{"formula": "calcium arsenide (CaAs₂)", "sg": "Pnma, No. 62", "case": "(010) face, 9.4 Å thick film", "xc": "DFT-LDA", "theoretical minimum direct band gap [eV]": 0.760}
{"formula": "wurtzite-derived beryllium silicon nitride (100) surface", "case": "5.0 Å thick film", "xc": "DFT (PBEsol)", "theoretical minimum direct band gap [eV]": 2.984}
{"formula": "ZnCd₄Se₂Te₃", "sg": "Imm2, No. 44", "xc": "sX-LDA", "theoretical minimum direct band gap [eV]": 1.080}
{"formula": "Ga₅NAs₄ (100) surface", "sg": "Imm2, No. 44", "case": "3.8 Å thick film", "xc": "HSE06 hybrid DFT", "theoretical minimum direct band gap [eV]": 2.709}
{"formula": "MgCu2SiSSe3", "sg": "Cm", "xc": "DFT (PBEsol)", "theoretical minimum direct band gap [eV]": 1.002}
{"formula": "SnSi₄C₂Ge₃ (100) surface", "sg": "Imm2, No. 44", "case": "7.0 Å thick film", "xc": "r2SCAN+D3(BJ)", "theoretical minimum direct band gap [eV]": 0.561}
{"formula": "LaScNiS3", "sg": "P21/m", "case": "(010) surface, 3.7 Å film", "xc": "HLE16", "theoretical minimum direct band gap [eV]": 0.221}
{"formula": "GaNbO4", "sg": "P2/c", "case": "(001) surface, 4.9 Å film", "xc": "HISS+SOC", "theoretical minimum direct band gap [eV]": 5.108}
{"formula": "CuInTe2", "sg": "Pmn21", "case": "(100) surface, 11.0 Å film", "experiment": "bulk CuInTe2 (I-42d): band gap 1.06 eV", "xc": "HSE06 hybrid DFT", "theoretical minimum direct band gap [eV]": 1.268}
{"formula": "PbCO₂Cl", "sg": "C2/m, No. 12", "xc": "DFT-LDA", "theoretical minimum direct band gap [eV]": 3.031}
{"formula": "CsRbCd2P2", "sg": "P-3m1", "case": "(11-20) surface, 4.4 Å film", "xc": "DFT (PBEsol)", "theoretical minimum direct band gap [eV]": 1.116}
{"formula": "In2S3", "sg": "Cm", "case": "sheet, 3 layers", "experiment": "bulk In2S3 (β, I41/amd): smallest direct gap 2.03 eV (300 K, optical)", "xc": "HSE06+D3", "theoretical minimum direct band gap [eV]": 2.267}
{"formula": "Ge6SnSe8", "sg": "R-3", "case": "sheet, 1 layer", "xc": "r2SCAN meta-GGA", "theoretical minimum direct band gap [eV]": 1.072}
{"formula": "barium tin telluride (BaSn₂Te₃)", "sg": "Pmc2₁, No. 26", "case": "(110) face, 12.3 Å thick film", "xc": "HSE06 hybrid DFT", "theoretical minimum direct band gap [eV]": 1.066}
{"formula": "AgNa₂AsS₄ (100) surface", "sg": "I4̄, No. 82", "case": "10.5 Å thick film", "xc": "TASK", "theoretical minimum direct band gap [eV]": 2.289}
{"formula": "RbIrTe2", "sg": "R-3m", "case": "(11-20) surface, 10.3 Å film", "xc": "HSE06 hybrid DFT", "theoretical minimum direct band gap [eV]": 0.844}
{"formula": "FeSeS", "sg": "P21/c", "case": "(010) surface, 5.5 Å film", "xc": "TASK", "theoretical minimum direct band gap [eV]": 0.894}
{"formula": "cesium cadmium thallium chloride (CsCdTlCl₆)", "sg": "P312, No. 149", "case": "(112̄0) face, 10.2 Å thick film", "xc": "HSE06 hybrid DFT", "theoretical minimum direct band gap [eV]": 3.398}
{"formula": "PtSrPoO₆ (112̄0) surface", "sg": "P312, No. 149", "case": "8.1 Å thick film", "xc": "HSE06 hybrid DFT", "theoretical minimum direct band gap [eV]": 1.336}
{"formula": "potassium sodium iridium hydride (K₂NaIrH₆)", "sg": "Fm3̄m, No. 225", "case": "(110) face, 5.7 Å thick film", "xc": "DFT-LDA", "theoretical minimum direct band gap [eV]": 2.098}
{"formula": "AlBN₂ (100) surface", "sg": "P4̄m2, No. 115", "case": "9.8 Å thick film", "xc": "DFT (PBEsol)", "theoretical minimum direct band gap [eV]": 2.302}
{"formula": "B4PAsSb2", "sg": "R3m", "xc": "HISS", "theoretical minimum direct band gap [eV]": 2.370, "mh* (harmonic average over directions) [m₀]": 0.228}
{"formula": "Ga₂In₂BAs₅ (010) surface", "sg": "Cm, No. 8", "case": "5.9 Å thick film", "xc": "DFT (PBEsol)", "remark": "doubtful: the gap is so narrow that the bands may be crossed or inverted", "theoretical minimum direct band gap [eV]": 0.396}
{"formula": "YCuOSe", "sg": "P4/nmm", "case": "(100) surface, 3.8 Å film", "experiment": "bulk YCuOSe (P4/nmm): optical gap 2.58 eV (polycrystal, bulk)", "xc": "DFT (PBEsol)", "theoretical minimum direct band gap [eV]": 0.983}